Calculated properties

| Formula | Space group | System | Functional | Remark | Result | measured |
|---|---|---|---|---|---|---|
| Li<sub>2</sub>BaGeSe<sub>4</sub> | No. 121 | - | r2SCAN | - | mean atomic volume 26 Å^3/atom | - |
| Y2Si3O3N4 | P-421m | - | r2SCAN | - | bulk modulus B<sub>0</sub> 171 GPa | - |
| Cu<sub>2</sub>InGaTe<sub>4</sub> | No. 82 | temperature: 600, bands: hse06, carriers: holes, doping: 19 | r²SCAN's bands fitted to HSE06's (without spin-orbit coupling) | - | HSE06 energy gap E<sub>g</sub> of the underlying band structure 1.16 eV | - |
| CaPr<sub>2</sub>Sn<sub>2</sub> | No. 127 | - | r2SCAN | - | mean atomic volume 32 Å^3/atom | - |
| Pm<sub>3</sub>Er | No. 194 | - | r2SCAN | - | density 7.46 g/cm3 | - |
| MgCd2Te3 | Cmc21 | - | r2SCAN | - | calculated bandgap 1.8 eV | - |
| Nb<sub>6</sub>SiC<sub>3</sub> | No. 11 | - | r2SCAN | - | bulk modulus B<sub>0</sub> 238 GPa | - |
| Y<sub>3</sub>Hf<sub>2</sub>N<sub>4</sub> | No. 12 | - | the bands' velocities (r²SCAN, with PBEsol's spin-orbit correction) | - | unscreened plasma frequency (r2SCAN, spin-orbit corrected where applicable) 2.77 eV | - |
| HoRu3C (holmium ruthenium carbide) | Pm-3m | - | r²SCAN, from the optical spectrum | - | free-carrier plasma frequency ω<sub>p</sub> 4.71 eV | - |
| LaIrGe | No. 109 | - | r2SCAN | - | density 9.84 g/cm3; formation energy with respect to competing phases 5 meV per atom; crystal binding energy relative to isolated atoms 5.91 eV/atom; N(E<sub>F</sub>) 0.37 per eV per atom | - |
| ScV<sub>2</sub>O<sub>6</sub> | No. 8 | - | Boltzmann equation in r²SCAN+U | without scattering by spins | lattice thermal conductivity anisotropy κ<sub>max</sub>/κ<sub>min</sub> at 300 K (r2SCAN+U) 2.35; smallest principal value of the r2SCAN+U lattice thermal conductivity tensor at 300 K 1.52 W m⁻¹ K⁻¹; average lattice thermal conductivity at 300 K from the Boltzmann transport equation with r2SCAN+U 2.86 W m⁻¹ K⁻¹ | - |
| ilmenite-type zinc metagermanate | - | - | HSE06 | - | κ<sub>ph</sub>(300 K) along a from HSE06 Boltzmann transport calculations 10.08 W m⁻¹ K⁻¹; lattice thermal conductivity along the b axis at 300 K from the Boltzmann transport equation with HSE06 10.08 W m⁻¹ K⁻¹; lattice part of the thermal conductivity parallel to c at 300 K (Boltzmann transport theory, HSE06 hybrid DFT) 6.13 W m⁻¹ K⁻¹; MFP below which phonons contribute 50% of κ<sub>lat</sub> at 300 K (HSE06, BTE) 38.9 nm; average isotopically pure lattice thermal conductivity at 300 K (BTE, HSE06) 8.91 W m⁻¹ K⁻¹; fraction of the scattering of heat-carrying phonons arising from four-phonon (4ph) processes in an HSE06 Boltzmann transport calculation at 300 K 11.5 % | - |
| orthorhombic zinc germanium nitride | No. 33 | - | HSE06 | - | calculated min. direct gap 3.28 eV; density 6.06 g/cm3; formation energy with respect to competing phases -201 meV per atom | band gap 3.2 eV (powder, diffuse reflectance at room temperature) |
| Y<sub>2</sub>AsS | No. 166 | elements: As and S | r2SCAN | - | energy cost of the most favourable interchange of one arsenic atom and one sulfur atom 0.01 eV | - |
| BiIn<sub>4</sub>Se<sub>3</sub> | No. 139 | - | derived from Eliashberg theory (on r²SCAN's linear response, with PBEsol's spin-orbit correction) | - | defect-free depairing current density j<sub>dp</sub> 32.9 MA/cm² | - |
| RuSbO4 | I41md | - | r2SCAN | - | formation energy -1.4 eV/atom | - |
| LaPtSn | P-62m | - | PBEsol | - | mean atomic volume 23 Å^3/atom | LaPtSn (Pnma): volume 23.63 Å³/atom (diffraction) |
| SrCu5P2 | Immm | - | anisotropic Eliashberg theory in r²SCAN | - | superconducting transition temperature from anisotropic Eliashberg theory in r2SCAN, including any correction for spin-orbit coupling 0.1 K | - |
| GaAl<sub>2</sub>N<sub>3</sub> | No. 8 | - | r2SCAN | - | r2SCAN-BTE κ<sub>l</sub> ∥ a at 300 K 110.31 W m⁻¹ K⁻¹; lattice thermal conductivity along the b axis at 300 K (BTE, r2SCAN) 156.10 W m⁻¹ K⁻¹; c-axis phonon thermal conductivity κ<sub>ph</sub> at T = 300 K (Boltzmann transport equation, r²SCAN meta-GGA) 116.50 W m⁻¹ K⁻¹; cutoff MFP giving half of the total lattice thermal conductivity at 300 K by the BTE with the r2SCAN meta-GGA 623.6 nm; average LTC at 300 K excluding isotope scattering, from r2SCAN Boltzmann transport calculations 134.65 W m⁻¹ K⁻¹; four-phonon scattering fraction for heat-carrying modes at 300 K from the Boltzmann transport equation with r2SCAN 1.9 % | - |
| Sr<sub>2</sub>Rh<sub>3</sub>Ga | No. 166 | - | r2SCAN | - | density 8.02 g/cm3; formation energy with respect to competing phases 3 meV per atom; crystal binding energy relative to isolated atoms 4.27 eV/atom; N(E<sub>F</sub>) 0.40 per eV per atom | - |
| CuZn<sub>2</sub>V<sub>2</sub>O<sub>8</sub> | No. 2 | - | r²SCAN+U | - | phonon mean free path at 50% cumulative lattice thermal conductivity at 300 K (BTE, r2SCAN+U) 36.9 nm; 4-phonon to total scattering rate ratio τ<sub>4ph</sub>⁻¹/τ<sub>tot</sub>⁻¹ for heat-carrying modes (phonon BTE, r2SCAN+U, 300 K) 9.0 % | - |
| NaCaNdF<sub>6</sub> | No. 143 | - | r2SCAN | - | r2SCAN-BTE κ<sub>l</sub> ∥ a at 300 K 2.42 W m⁻¹ K⁻¹; lattice thermal conductivity along the b axis at 300 K (BTE, r2SCAN) 2.42 W m⁻¹ K⁻¹; c-axis phonon thermal conductivity κ<sub>ph</sub> at T = 300 K (Boltzmann transport equation, r²SCAN meta-GGA) 3.96 W m⁻¹ K⁻¹; cutoff MFP giving half of the total lattice thermal conductivity at 300 K by the BTE with the r2SCAN meta-GGA 10.0 nm; average LTC at 300 K excluding isotope scattering, from r2SCAN Boltzmann transport calculations 2.94 W m⁻¹ K⁻¹; four-phonon scattering fraction for heat-carrying modes at 300 K from the Boltzmann transport equation with r2SCAN 7.4 % | - |
| W<sub>4</sub>Mo<sub>5</sub> | No. 139 | - | r²SCAN, for the best-conducting or the mean polarisation | above a zero of ε1 at 1.50 eV that is too damped to count | lowest plasmon energy for the most conductive or the average polarisation 10.77 eV | - |
| Nd<sub>5</sub>Pb<sub>2</sub>Sn<sub>2</sub> | No. 64 | - | r2SCAN | 4f levels left out | calculated bandgap 0.0 eV | - |